PBE run on HfO2 [Pca21], -2.4% biaxial strain in the (001) plane finished: lattice constant a = 5.161 angstrom, cell length b = 4.948 angstrom, lattice parameter c = 5.177 angstrom, ρ_calc = 10.58 g cm⁻³, average nearest-neighbor distance = 2.057 angstrom, minimum first-shell coordination distance d_min of Hf = 2.026 angstrom; vs measured: unstrained HfO2 (phase not stated): density 10.01 g/cm³
PBE+D3(BJ) run on Ti2CSe2 [I4/mmm], at 6 GPa finished: lattice constant a = 4.056 angstrom, lattice parameter c = 9.995 angstrom, ρ_calc = 5.365 g cm⁻³, average nearest-neighbor distance = 2.262 angstrom, mean distance d_avg of the 5 nearest atoms from the Se site = 2.749 angstrom
PBE run on TaSi3C4 [Cm] finished: lattice constant a = 9.743 angstrom, cell length b = 2.591 angstrom, lattice parameter c = 7.167 angstrom, ρ_calc = 6.016 g cm⁻³, average nearest-neighbor distance = 1.792 angstrom, β (conventional cell) = 107.1 deg
PBEsol run on CrKAs2S7 [C2] finished: lattice constant a = 8.862 angstrom, cell length b = 9.796 angstrom, lattice parameter c = 6.336 angstrom, ρ_calc = 2.838 g cm⁻³, average nearest-neighbor distance = 2.303 angstrom, β (conventional cell) = 98.14 deg
PBE run on CdCuS2 [P-4m2], at 6 GPa finished: lattice constant a = 3.887 angstrom, lattice parameter c = 5.291 angstrom, ρ_calc = 4.987 g cm⁻³, average nearest-neighbor distance = 2.300 angstrom, minimum first-shell coordination distance d_min of Cu = 2.243 angstrom, distance from copper to the furthest atom in its first coordination sphere = 2.243 angstrom
PBE run on Nb3W3C5 [Cm], +0.8% uniaxial strain along [100] finished: lattice constant a = 5.454 angstrom, cell length b = 9.417 angstrom, lattice parameter c = 5.377 angstrom, ρ_calc = 11.40 g cm⁻³, average nearest-neighbor distance = 2.121 angstrom, minimum first-shell coordination distance d_min of W = 2.059 angstrom
PBE run on LuNaO2 [R-3m] finished: lattice constant a = 3.349 angstrom, lattice parameter c = 16.70 angstrom, ρ_calc = 7.059 g cm⁻³, average nearest-neighbor distance = 2.324 angstrom; vs measured: a = 3.334, c = 16.549 Å (powder XRD)
PBEsol run on Co2Ir [P-3m1] finished: lattice constant a = 2.610 angstrom, lattice parameter c = 12.13 angstrom, ρ_calc = 14.40 g cm⁻³, average nearest-neighbor distance = 2.465 angstrom, minimum first-shell coordination distance d_min of Ir = 2.560 angstrom, distance from iridium to the furthest atom in its first coordination sphere = 2.732 angstrom
PBEsol run on Ti2ZrHfO8 [Pm], +2% uniaxial strain along [001] finished: lattice constant a = 6.151 angstrom, cell length b = 3.870 angstrom, lattice parameter c = 9.443 angstrom, ρ_calc = 3.645 g cm⁻³, average nearest-neighbor distance = 1.886 angstrom, minimum first-shell coordination distance d_min of Zr = 1.963 angstrom
r2SCAN+D3(BJ) run on NbPtTe4 [P2/m], at 1.5 GPa finished: lattice constant a = 5.849 angstrom, cell length b = 3.847 angstrom, lattice parameter c = 6.950 angstrom, ρ_calc = 8.478 g cm⁻³, average nearest-neighbor distance = 2.720 angstrom, minimum first-shell coordination distance d_min of Te = 2.679 angstrom
PBEsol run on monoclinic Nb6C5 [C2/m], -1.2% biaxial strain in the (001) plane finished: lattice constant a = 5.376 angstrom, cell length b = 9.290 angstrom, lattice parameter c = 5.464 angstrom, ρ_calc = 7.963 g cm⁻³, average nearest-neighbor distance = 2.128 angstrom, minimum first-shell coordination distance d_min of C = 2.103 angstrom; vs measured: Nb6C5 (C2/m): a = 5.447, b = 9.435, c = 5.447 Å (diffraction, on the paper's own axes)
PBE run on Ti3Co3Ge2Si [P-6] finished: lattice constant a = 6.114 angstrom, lattice parameter c = 3.765 angstrom, ρ_calc = 6.726 g cm⁻³, average nearest-neighbor distance = 2.424 angstrom, minimum first-shell coordination distance d_min of Ge = 2.392 angstrom, distance from germanium to the furthest atom in its first coordination sphere = 2.669 angstrom
PBE run on CdZnTe2 [R3m] finished: lattice constant a = 4.519 angstrom, lattice parameter c = 22.27 angstrom, ρ_calc = 5.478 g cm⁻³, average nearest-neighbor distance = 2.726 angstrom, minimum first-shell coordination distance d_min of Zn = 2.674 angstrom, distance from zinc to the furthest atom in its first coordination sphere = 2.734 angstrom
rVV10 run on TaSi4C3Ge2 [P3m1], at 1 GPa finished: lattice constant a = 3.053 angstrom, lattice parameter c = 18.02 angstrom, ρ_calc = 5.416 g cm⁻³, average nearest-neighbor distance = 2.097 angstrom, minimum first-shell coordination distance d_min of Ta = 2.123 angstrom, distance from tantalum to the furthest atom in its first coordination sphere = 2.123 angstrom
PBEsol run on HfTiGe2 [Pmma] finished: lattice constant a = 7.549 angstrom, cell length b = 3.790 angstrom, lattice parameter c = 4.726 angstrom, ρ_calc = 9.128 g cm⁻³, average nearest-neighbor distance = 2.676 angstrom, minimum first-shell coordination distance d_min of Ge = 2.676 angstrom
PBE+U run on Cr4GdSi2 [P42/mnm] finished: lattice constant a = 7.104 angstrom, lattice parameter c = 4.030 angstrom
PBE run on cubic perovskite AlLaO3 finished: lattice constant a = 3.812 angstrom, ρ_calc = 6.409 g cm⁻³, average nearest-neighbor distance = 2.064 angstrom; vs measured: a = 3.792 Å (cubic, cubic cell); AlLaO3 (perovskite, R-3c): density 6.532 g/cm³ (from unit-cell volume)
rev-vdW-DF2 run on AlBN2 [C2/m], at 4.5 GPa finished: lattice constant a = 12.22 angstrom, cell length b = 2.726 angstrom, lattice parameter c = 5.009 angstrom, ρ_calc = 2.816 g cm⁻³, average nearest-neighbor distance = 1.531 angstrom, minimum first-shell coordination distance d_min of N = 1.411 angstrom
rev-vdW-DF2 run on MoW3S4Te4 [P3m1] finished: lattice constant a = 3.344 angstrom, lattice parameter c = 26.49 angstrom, ρ_calc = 8.327 g cm⁻³, average nearest-neighbor distance = 2.557 angstrom, minimum first-shell coordination distance d_min of Mo = 2.433 angstrom, distance from molybdenum to the furthest atom in its first coordination sphere = 2.719 angstrom
r²SCAN run on GeSc2Se2Te2 [I-4m2], +0.8% biaxial strain in the (001) plane finished: lattice constant a = 5.717 angstrom, lattice parameter c = 11.56 angstrom, ρ_calc = 5.061 g cm⁻³, average nearest-neighbor distance = 2.800 angstrom, minimum first-shell coordination distance d_min of Te = 2.844 angstrom, distance from tellurium to the furthest atom in its first coordination sphere = 2.936 angstrom
r²SCAN run on ZrHfGe2O8 [P2], +1% biaxial strain in the (100) plane finished: lattice constant a = 5.382 angstrom, cell length b = 5.502 angstrom, lattice parameter c = 5.679 angstrom, ρ_calc = 6.114 g cm⁻³, average nearest-neighbor distance = 1.911 angstrom, minimum first-shell coordination distance d_min of Hf = 2.036 angstrom
PBE+U run on Fe2TeO6 [P42/mnm] finished: lattice constant a = 4.670 angstrom, lattice parameter c = 9.212 angstrom; vs measured: a = 4.601, c = 9.087 Å (trirutile)
PBEsol run on InSbNi2O6 [R3], +2% biaxial strain in the (0001) plane finished: lattice constant a = 5.307 angstrom, lattice parameter c = 13.66 angstrom, ρ_calc = 6.727 g cm⁻³, average nearest-neighbor distance = 2.037 angstrom, minimum first-shell coordination distance d_min of O = 2.015 angstrom, distance from oxygen to the furthest atom in its first coordination sphere = 2.284 angstrom; vs measured: unstrained InSbNi2O6 (ordered corundum derivative (Ni3TeO6 type), R3): a = 5.216, c = 14.014 Å (powder, hexagonal setting, quoted from earlier experiment)
PBEsol run on In3Cd2RhCe [P-4m2] finished: lattice constant a = 4.609 angstrom, lattice parameter c = 7.451 angstrom, ρ_calc = 8.521 g cm⁻³, average nearest-neighbor distance = 2.859 angstrom